Within LDA, HfZrTi2Si2Ge2 (Pm) (1 + 1 superlattice) is found to have a V/N of 16.0 Å³/atom. Within SevenNet-l3i5+D3(BJ) (machine-learned potential), NbTaSc2O8 (Cmmm) (2/2 superlattice) is found to have an enthalpy of formation of -3.09 eV per atom. rhombohedral LaAlO3 (R-3c) was studied in PBEsol, where its V/N equals 10.8 Å³/atom. As measured, it has a volume of 11.05 Å³/atom (diffraction). Within PBE, SnPdCuAg (Pm) is found to have a V/N of 17.1 Å³/atom. A freestanding sheet of Bi2Se2Te was studied in vdW-DF-cx, where its valence band maximum below the vacuum level equals 5.99 eV. Within PBE+D3, a sheet of TlGaSeTe (remark: doubtful) is found to have a vacuum work function of 4.54 eV. Within LAK, NiPtFe2 (P4/mmm) is found to have an electronic DOS in a window of about ±0.4 eV centered on the Fermi energy of 0.557 states/eV per atom, a spin polarisation near the Fermi level of -57.93 % and a largest local spin magnetic moment μ_spin of 3.112 Bohr magnetons. AlGaIn2As4 (Pmm2) was studied in GLLB-SC, where its calculated band-gap energy equals 0.54 eV. Within optB88-vdW, AlCNi3 (Pm-3m) (remark: doubtful: it includes the strain energy of another functional's geometry) is found to have an enthalpy of formation of -0.19 eV per atom. Ta2MoCo (Fm-3m) was studied in revPBE, where its magnetic moment equals 0.24 Bohr magnetons per atom. Within MACE-MPA-0+D3(BJ) (machine-learned potential), a sheet of WSSe is found to have an enthalpy of formation of -0.66 eV per atom. TiHfSiGe (Pm) was studied in r²SCAN, where its V/N equals 16.4 Å³/atom. Al2GaInN4 (P2221) (2/2 superlattice) was studied in PBE, where its average nearest-neighbor distance around In (CN = 4) equals 2.147 angstrom. Within PBE+D3(BJ), a sheet of MoSeTe is found to have an enthalpy of formation of -0.33 eV per atom. Ni2PtRuSi2Ge2 (P1) (2/2 superlattice) was studied in MACE-MPA-0 (machine-learned potential), where its V/N equals 14.2 Å³/atom. Pb2NbTaS4 (P-6m2) (1/1 superlattice) was studied in PBEsol, where its V/N equals 21.2 Å³/atom. Within r2SCAN+D3(BJ), a freestanding sheet of cadmium chloride is found to have an enthalpy of formation of -1.33 eV per atom. Within HSE06@PBE, RbLaHf2O6 (Amm2) is found to have a calculated band-gap energy of 5.47 eV. Within PBEsol+D3(BJ), a freestanding sheet of Sb2SeTe2 (bilayer, 0° twist, Te atop Te) is found to have a calculated direct gap E_g,dir of 0.412 eV. WRu2Co (P-6m2) was studied in revPBE, where its V/N equals 14.0 Å³/atom. A sheet of MoTe2 (two layers, parallel, Te over a hollow) was studied in PBE, where its calculated band-gap energy equals 1.02 eV. Within PET-OMAD-S (machine-learned potential), Ir4ZrCa (Pmma) (2/2 superlattice) is found to have a polycrystalline shear modulus in the Voigt-Reuss-Hill approximation of 83.28 GPa, an aggregate Young's modulus Y (VRH) of 220.0 GPa, a VRH Poisson's ratio of 0.321, a v_L (polycrystal) of 4.638 km s⁻¹, a polycrystalline transverse sound velocity of 2.383 km s⁻¹ and an elastic Debye temperature θ_D of 309.1 K. hexagonal NiMnSi was studied in PBEsol, where its enthalpy of formation equals -0.49 eV per atom. InGaAsBi (Pmm2) was studied in PET-MAD-S 1.6 (machine-learned potential), where its polycrystalline shear modulus in the Voigt-Reuss-Hill approximation equals 24.27 GPa, its aggregate Young's modulus Y (VRH) equals 62.06 GPa and its highest Γ-point phonon frequency of the simulation cell equals 216.6 cm-1. C15 YIr2 (Fd-3m) was studied in rSCAN, where its electronic DOS in a window of about ±0.4 eV centered on the Fermi energy equals 0.648 states/eV per atom. Within PBEsol+D3(BJ), a freestanding sheet of BiSbTe3 (bilayer, 180° twist, Te on top of Sb) is found to have a calculated direct gap E_g,dir of 0.523 eV. A freestanding sheet of HgPbTe2 (bilayer, 0° twist, Te atop Te) was studied in r2SCAN+rVV10 (remark: doubtful), where its electron affinity (EA) equals 4.71 eV. Within LDA, a freestanding sheet of TlLuPI (bilayer, 180° twist, Tl on top of I) is found to have a calculated band-gap energy of 1.34 eV. HfMoCN (P-3m1) (2 + 2 superlattice) was studied in PBE, where its bulk modulus K equals 265 GPa. A freestanding sheet of niobium disulfide (bilayer, parallel stacking, S above a hollow site) was studied in LDA, where its electronic DOS in a window of about ±0.2 eV centered on the Fermi energy equals 0.836 states/eV per atom. Within HSE06, a sheet of WSeTe (remark: doubtful) is found to have a valence band maximum below the vacuum level of 4.93 eV. Within PBE, TiZrSi2N4O2 (P1) (1/1 superlattice) is found to have a m_h* (harmonic average over directions) of 1.959 m_e.